SevenNet-l3i5 (machine-learned potential) run on rhombohedral InAl4P4Sb [R3m], neutral antimony vacancy (VSb), 40-atom cell, chemical potentials of the pure elements finished: formation energy E_f = 1.77 eV
DFT-HSE06 run on cubic Ba2SnBiO6 [Fm-3m], substitutional lead on the bismuth site (PbBi), substituted fraction x = 1/4 finished: substitution energy = 0.07 eV
DFT-HSE06 run on triclinic K2PbSeTe [P-1], substitutional tin on the lead site (SnPb), substituted fraction x = 1/6 finished: calculated largest energy gap near the Fermi level = 1.511 eV, calculated ε(lowest unoccupied) − ε(highest occupied) = 1.511 eV
BEEF-vdW run on orthorhombic WNiSi [Pnma], (001) surface, 13.9 Å slab finished: density of electronic states g(E) within roughly 0.2 eV on either side of the Fermi level = 0.589 states/eV per atom
DFT-PBEsol run on Ti4In, (010) film, about 8 Å thick ({001} on the underlying tetragonal axes) (remark: doubtful: the cells may be in different spin or electronic states, so their differences needn't come from the stated change) finished: density of electronic states g(E) within roughly 0.2 eV on either side of the Fermi level = 1.813 states/eV per atom
r2SCAN-L run on tetragonal Y2ZrAs3 [I4/mmm] (remark: doubtful: it includes the strain energy of another functional's geometry) finished: formation energy = -1.52 eV atom⁻¹
DFT-PBEsol run on orthorhombic Ru3Rh2CoAl6 [Immm] finished: elastic-constant Debye temperature T_D = 567.5 K
DFT-r2SCAN run on monoclinic CaNbSi2O7 [C2], neutral oxygen vacancy (VO) (site 2 of 4), 33 atoms per supercell finished: density of electronic states g(E) within roughly 0.4 eV on either side of the Fermi level = 0.372 states/eV per atom
DFT-PBEsol run on hexagonal Zr2NiZn3 [P63/mmc], substitutional tungsten on the zirconium site (WZr), substituted fraction x = 1/12 finished: substitution energy = 1.48 eV
HISS run on rhombohedral MgTiN2 [R-3m], (11-20) surface, 4.5 Å slab (remark: doubtful: it includes the strain energy of another functional's geometry) finished: surface formation energy = 3.28 J/m²
optB88-vdW run on hexagonal CaCuSb [P63/mmc], neutral antimony vacancy (VSb), 24 atoms per supercell finished: density of electronic states g(E) within roughly 0.4 eV on either side of the Fermi level = 0.146 states/eV per atom
DFT-HSE06 run on monoclinic CsNaZnS2 [C2/c], (100) surface, 10.0 Å slab finished: calculated E_g^dir = 2.547 eV
DFT-r2SCAN run on cubic Nb3Mo13 [Pm-3m] finished: polycrystalline longitudinal sound velocity = 6.466 km s⁻¹, isotropic aggregate V_S = 3.470 km s⁻¹, elastic-constant Debye temperature T_D = 457.9 K
DFT-r2SCAN run on tetragonal SrBe2PAs [I4mm], (100) surface, 7.4 Å slab (remark: doubtful: the cells may differ in a second way, such as a distortion that only some of them made, so their differences needn't come from the stated change) finished: separation of the film's two opposite outermost atomic planes = 8.209 Å
DFT-r2SCAN run on tetragonal V3Au2 [I4/mmm], neutral antisite vanadium on the gold sublattice, 25 atoms per supercell (remark: doubtful) finished: average nearest-neighbor outward relaxation at the defect site = -0.034 Å, displacement d_max of the most displaced host atom = 0.059 Å
DFT-r2SCAN run on trigonal Mo2Zn9Al3 [P-3m1], neutral zinc vacancy (VZn) (next to 2 Mo and 8 Zn), 42 atoms per supercell finished: average nearest-neighbor outward relaxation at the defect site = -0.064 Å, displacement d_max of the most displaced host atom = 0.144 Å
HSE06+D3 run on Te2O3F2 [P-1], sheet, 1 layer finished: cleavage energy E_cl = 0.37 J/m²
DFT-HSE06 run on blossite (copper divanadate) (remark: not the ground state) finished: largest atomic spin magnetic moment = 0.771 μB; vs lab value: ordered moment 0.93 μB (for Cu, neutron diffraction)
DFT-PBEsol run on monoclinic InGa4Al3N8 [Cm], substitutional magnesium on the aluminum site (MgAl) (site 3 of 3), substituted fraction x = 1/9 (remark: doubtful: the moment doesn't fit the electron count, so bands are partly filled on this k-mesh) finished: calculated largest energy gap near the Fermi level = 1.883 eV, calculated ε(lowest unoccupied) − ε(highest occupied) = 0.000 eV
vdW-DF-C09 run on Mg2MnI6, neutral Mg vacancy in a sheet, 36-atom cell finished: electron work function = 5.77 eV
DFT-PBEsol run on Au2Zn3 [P-3m1], (10-10) surface, 11.1 Å film finished: electron work function = 4.55 eV
BLYP run on tetragonal SrMoNiP2 [I-4m2], (100) surface, 7.8 Å slab finished: electron work function = 3.61 eV
DFT-r2SCAN run on tetragonal BaMgAgGe2 [I-4m2], (100) surface, 6.8 Å slab finished: electron work function = 3.54 eV
DFT-r2SCAN run on tetragonal Zr2Sb [I4/mmm], (100) surface, 10.2 Å slab finished: surface formation energy = 1.58 J/m²
GAM run on rhombohedral ScZr3Ru4 [R-3m], substitutional niobium on the scandium site (NbSc), substituted fraction x = 1/4 finished: density of electronic states g(E) within roughly 0.4 eV on either side of the Fermi level = 0.311 states/eV per atom
PBEsol+DMFT run on trigonal ZrNb2MoS8 [P3m1], neutral sulfur vacancy (VS) (site 6 of 8), 36 atoms per supercell finished: largest local d moment surviving at long times in the paramagnet = 0.454 μB, largest instantaneous d-shell moment m_inst = 1.816 μB
HSE03 run on tetragonal IrRh4Al5 [P4/mmm] finished: calculated electronic band gap = 0.00 eV
vdW-DF-cx run on rhombohedral Sr2RuGa [R3m] finished: density of electronic states g(E) within roughly 0.4 eV on either side of the Fermi level = 0.695 states/eV per atom
DFT-r2SCAN run on NbVMo3 [Cmcm], (001) surface, 8.8 Å film finished: electron work function = 4.49 eV
DFT-PBEsol run on orthorhombic SrLaVO4 [Cmcm] finished: volume = 13.1 A^3/atom
DFT-r2SCAN run on tetragonal Ni3AgCu2Sn2 [P-4m2], substitutional platinum on the silver site (PtAg), substituted fraction x = 1/4 finished: density of electronic states g(E) within roughly 0.4 eV on either side of the Fermi level = 0.486 states/eV per atom
r2SCAN+D3(BJ)-ATM run on Cd2SiO4 [Fddd], (001) surface, 5.9 Å film finished: ionization potential (IP) = 6.94 eV